Computed values

- As$_{4}$Te$_{3}$S$_{3}$ in Cm, biaxially strained by +1.2% in the (001) plane: HSE06+D3 lattice constant a 14.04 Å, lattice constant b 3.815 Å, lattice constant c 9.675 Å, density 5.013 g/cm³, mean distance to the nearest neighbour 2.445 Å, shortest distance from Te to its first shell of neighbours 2.665 Å
- Ag$_{6}$AsPO$_{8}$ in R3: DFT (r2SCAN) lattice constant a 8.593 Å, lattice constant c 10.57 Å, density 6.495 g/cm³, mean distance to the nearest neighbour 1.859 Å, shortest distance from Ag to its first shell of neighbours 2.230 Å, longest distance from Ag to its first shell of neighbours 2.515 Å
- ZrPbO$_{3}$ in Pbam, biaxially strained by +1% in the (001) plane: hybrid DFT (HSE06) lattice constant a 5.977 Å, lattice constant b 11.91 Å, lattice constant c 8.158 Å, density 7.924 g/cm³, mean distance to the nearest neighbour 2.137 Å, shortest distance from Zr to its first shell of neighbours 2.032 Å; vs expt.: ZrPbO3 (orthorhombic antiferroelectric perovskite, Pbam): a = 5.884, b = 11.786, c = 8.228 Å (300 K, Pbam setting, powder XRD, on the paper's own axes); unstrained ZrPbO3 (Pbam): density = 8.3 g/cm³
- Ga$_{2}$Zn$_{3}$CdAg$_{2}$S$_{8}$ in P1, 4 GPa: hybrid DFT (HSE06) lattice constant a 6.340 Å, lattice constant b 6.587 Å, lattice constant c 7.816 Å, density 4.681 g/cm³, mean distance to the nearest neighbour 2.307 Å, shortest distance from Ag to its first shell of neighbours 2.476 Å
- Y5Rh2O12 in C2/m: DFT (r2SCAN) lattice constant a 12.28 Å, lattice constant b 5.869 Å, lattice constant c 7.221 Å, density 5.629 g/cm³, mean distance to the nearest neighbour 2.114 Å, β of the conventional cell 107.2 °
- Mo$_{4}$SeTe$_{7}$ in P3m1: r²SCAN+rVV10 lattice constant a 3.516 Å, lattice constant c 28.16 Å, density 7.468 g/cm³, mean distance to the nearest neighbour 2.694 Å
- SbTeSe$_{4}$ in C2/c, biaxially strained by +1.5% in the (001) plane: r²SCAN+D3(BJ) lattice constant a 13.63 Å, lattice constant b 7.891 Å, lattice constant c 12.38 Å, density 5.738 g/cm³, mean distance to the nearest neighbour 2.799 Å, shortest distance from Te to its first shell of neighbours 2.798 Å
- Kr in Fm$\bar{3}$m, 8 GPa: HSE06+D3 lattice constant a 4.879 Å, density 4.792 g/cm³, mean distance to the nearest neighbour 3.450 Å, shortest distance from Kr to its first shell of neighbours 3.450 Å, longest distance from Kr to its first shell of neighbours 3.450 Å, change in volume -46.80 %; vs expt.: Kr (fcc, Fm-3m) at ambient pressure: a = 5.721 Å, density = 3.09 g/cm³